First-principles data

## Ga4P3SCl (Pca21, No. 29)
HSE06 hybrid DFT results
calculated band gap E_g: 2.68 eV

## L12 scandium trialuminide
r²SCAN, for the best-conducting or the mean polarisation results
lowest plasmon energy for the most conductive or the average polarisation: 15.51 eV

## potassium terbium copper sulfide (KTb2CuS4) (Cmcm, No. 63)
HSE06 hybrid DFT results
remark: 4f levels left out
calculated smallest valence-to-conduction band separation at the same k-point: 2.04 eV

## CaMg4Pd intermetallic (Cmcm, No. 63)
DFT (PBEsol) results
magnetization M: 0.00 μ_B/atom

## cesium iodate (Pm-3m, No. 221)
r²SCAN+rVV10 results
V/N: 15.6 Å^3/atom
experiment: CsIO3 (R3m): volume 20.37 Å³/atom (296 K, diffraction)

## SrCd4 intermetallic (Imma, No. 74)
r2SCAN meta-GGA results
fraction of incident solar radiation absorbed by a flat surface: 20 %
plasmonic figure of merit −ε′/ε″ at 350 nm: 1.40
reflectivity at 350 nm: 65 %
T_vis (daylight, 10 nm thick film): 31 %
350 nm reflectivity contrast between light polarizations: 22 points

## vanadium gallium carbide (V3GaC2) (P63/mmc, No. 194)
r2SCAN meta-GGA results
width of the hyperbolic energy window: 0.00 eV
C*_ab: 1
CIELAB L*: 75
a* (+ red, − green): 1
color coordinate b*: 0.00
lowest plasma energy ħω_p over all polarisations: 1.88 eV

## calcium platinum copper phosphide (Ca2PtCuP2) (P-6m2, No. 187)
r²SCAN+rVV10 results
formation enthalpy: -1.11 eV per atom